DFT results

* Ti2PtAl3 (Cmmm): DFT-PBEsol K<sub>0</sub> 145 GPa
* PtSnHf<sub>2</sub>Se<sub>8</sub> (P2/m): rVV10 K<sub>0</sub> 37 GPa
* Sn<sub>2</sub>TiBa<sub>3</sub>O<sub>9</sub> (P-3m1): DFT-HSE06 K<sub>0</sub> 168 GPa
* SnInTe<sub>3</sub> (P-31m): HSE06+D3(BJ) K<sub>0</sub> 34 GPa
* TaIrSi (F-43m): DFT-HSE06 K<sub>0</sub> 237 GPa
* SrBa<sub>5</sub>S<sub>2</sub>Se<sub>4</sub> (C2/m): DFT-PBEsol K<sub>0</sub> 43 GPa
* Al<sub>2</sub>W<sub>3</sub>MoTi<sub>6</sub> (I4mm): DFT-PBEsol K<sub>0</sub> 162 GPa
* InPO4 (I41/amd): DFT-r2SCAN K<sub>0</sub> 163 GPa; vs experiment: InPO4 (Cmcm): bulk modulus 97 GPa (powder, synchrotron XRD in a diamond anvil cell)
* Ti6W3NiPd2 (Immm): SevenNet-l3i5 (machine-learned potential) K<sub>0</sub> 185 GPa
* AlIn<sub>2</sub>P<sub>3</sub> (Cm): DFT-PBEsol K<sub>0</sub> 60 GPa
* InAgCu (Cc): DFT-PBEsol K<sub>0</sub> 100 GPa
* SrGe<sub>2</sub>Se<sub>3</sub> (P-3m1): DFT-PBEsol K<sub>0</sub> 58 GPa